Crystal, Symmetry, Case, Method, Remark, Result, expt.
LiSbS2, Pmmm, at 2 GPa, DFT-LDA, -, density of electronic states g(E) within roughly 0.2 eV on either side of the Fermi level 0.445 states/eV per atom; ⟨vF⟩ 4.894 10⁵ m/s, -
BaGa2H2, P-3m1, -, DFT (PBEsol), -, cell volume per atom 16.6 A^3/atom, volume = 17.40 Å³/atom (diffraction)
rock salt ZrC, -, -, AM05, -, cell volume per atom 12.7 A^3/atom, "volume = 12.98 Å³/atom (298 K, diffraction)"
PdCoSi2, Pmc21, -, RPBE, -, calculated band gap 0.00 eV, -
CsVOF4, Pnma, -, PBE+U, -, formation energy per atom -2.97 eV atom⁻¹, -
In6P5As, C222, +2% (001) biaxial strain, PET-OMAD-S (machine-learned potential), -, cell volume per atom 26.3 A^3/atom, -
AlCu, P4/mmm, -, PET-OMat-S (machine-learned potential), -, cell volume per atom 13.3 A^3/atom, AlCu (C2/m): volume = 14.03 Å³/atom (diffraction)
Au, -, -, DFT (PBE), -, density of electronic states g(E) within roughly 0.2 eV on either side of the Fermi level 0.292 states/eV per atom; ⟨vF⟩ 13.27 10⁵ m/s; GH 18.51 GPa; aggregate Young's modulus Y (VRH) 53.20 GPa; c11 154.9 GPa; c12 133.2 GPa, "shear modulus = 27 GPa, Young's modulus = 79 GPa (fcc), C11 = 192.44 GPa (single crystal, 296.5 K), C12 = 163.8 GPa (fcc, single crystal, 298 K)"
KScPb2O6, Amm2, -, DFT-LDA, -, cell volume per atom 14.3 A^3/atom, -
SnSi4Ge5, I-4m2, +1% axial strain in the [110] direction, GFN1-xTB (tight binding), -, calculated min. direct gap 0.228 eV, -
Y2Mn11Co6C3, R-3m, -, DFT (PBE), -, magnetization M 0.60 μB/atom, -
SrAgOF, P4/nmm, external pressure of 4 GPa, PET-OMat-S (machine-learned potential), -, lowest optical phonon frequency at Γ (imaginary shown as negative) -117.5 cm^-1, -
TaPO5, C2/c, "-3.6% (100) biaxial strain, out-of-plane dimension fixed", DFT (PBEsol), -, strain energy 24.20 meV per atom; direction-averaged in-plane stress σip (positive for tension) -8.228 GPa, -
Al3Ga3WO12, R3, -, optB86b-vdW, -, calculated min. direct gap 3.094 eV, -
Ba3HfTi2O9, Cmm2, -, B3LYP, -, calculated band gap 4.06 eV, -
SnGeSi4N8, Pm, -, PET-MAD-S 1.6 (machine-learned potential), -, lowest optical phonon frequency at Γ (imaginary shown as negative) 84.83 cm^-1, -
Zn2GeSiN4, Pc, -3% biaxial strain in the (010) plane, r2SCAN meta-GGA, -, calculated min. direct gap 3.498 eV, -
sphalerite-type CdSe, -, -1.5% (111) biaxial strain, PBE+D4, -, calculated min. direct gap 0.531 eV, "unstrained CdSe (zincblende, F-43m): band gap = 1.7 eV (300 K)"
Ti2W2RuCu3, I4mm, -, MACE-MPA-0 (machine-learned potential), -, GH 35.22 GPa; aggregate Young's modulus Y (VRH) 99.59 GPa; c11 295.8 GPa; c12 116.3 GPa; c13 164.6 GPa; c33 251.9 GPa, -
RhCo4, R-3m, +1% axial strain in the [0001] direction, PET-OMat-S (machine-learned potential), -, strain energy 1.170 meV per atom; uniaxial stress (tension positive) 3.207 GPa, -
PbFCl-type BaFCl, -, -, r2SCAN+D3(BJ), -, lowest optical phonon frequency at Γ (imaginary shown as negative) 82.67 cm^-1; mean high-frequency relative permittivity 2.835; directionally averaged long-wavelength refractive index 1.684; signed birefringence (nε − nω) -0.012, "refractive index = 1.64 (tetragonal, at 589 nm)"
KLaSn2O6, P4/mmm, +1.6% biaxial strain in the (100) plane, PBEsol+D3, -, calculated min. direct gap 1.505 eV, -
MgGeO3, C2/m, -1% (001) biaxial strain, rigid-ion Morse (force field), -, strain energy 1.849 meV per atom; direction-averaged in-plane stress σip (positive for tension) -2.672 GPa, -
smithsonite (ZnCO3), R-3c, -, HSE06@PBE, -, calculated band gap 5.84 eV, -
Zn8S2Se3Te3, Pm, -, Stillinger-Weber (force field), -, cell volume per atom 24.2 A^3/atom, -
CaTa2O6, P42/mnm, -, MACE-MPA-0 (machine-learned potential), -, cell volume per atom 13.0 A^3/atom, CaTa2O6 (Pnma): volume = 12.41 Å³/atom (diffraction)
CuInS2, Pmn21, -, DFT (PBE), -, ρ 4.576 g/cc; nearest-neighbor distance averaged over all atoms 2.365 Å; length of lattice vector a 3.982 Å; cell parameter along the b axis 7.947 Å; unit cell dimension c 5.561 Å; average distance from the In site to its 4 nearest neighbors 2.540 Å, "CuInS2 (chalcopyrite, I-42d): density = 4.75 g/cm³"
HfSi2O6, C222, -, DFT (PBE), -, calculated min. direct gap 5.183 eV, -
Ge, Ia-3, -1% (111) biaxial strain, Tersoff (force field), -, strain energy 1.778 meV per atom; direction-averaged in-plane stress σip (positive for tension) -1.367 GPa, -
Ni3Ag3Sn2, Pm, -, r2SCAN meta-GGA, -, formation energy per atom 0.07 eV atom⁻¹, -
ilmenite CdTiO3, R-3, -, DFT (PBE), without LO-TO splitting, top zone-centre optical mode 657 cm^-1, "highest zone-centre phonon = 694 cm⁻¹ (powder, Raman spectroscopy)"
PtNi3Al4, P4/mmm, +0.8% (001) biaxial strain, DFT (PBE), doubtful, strain energy 0.601 meV per atom, -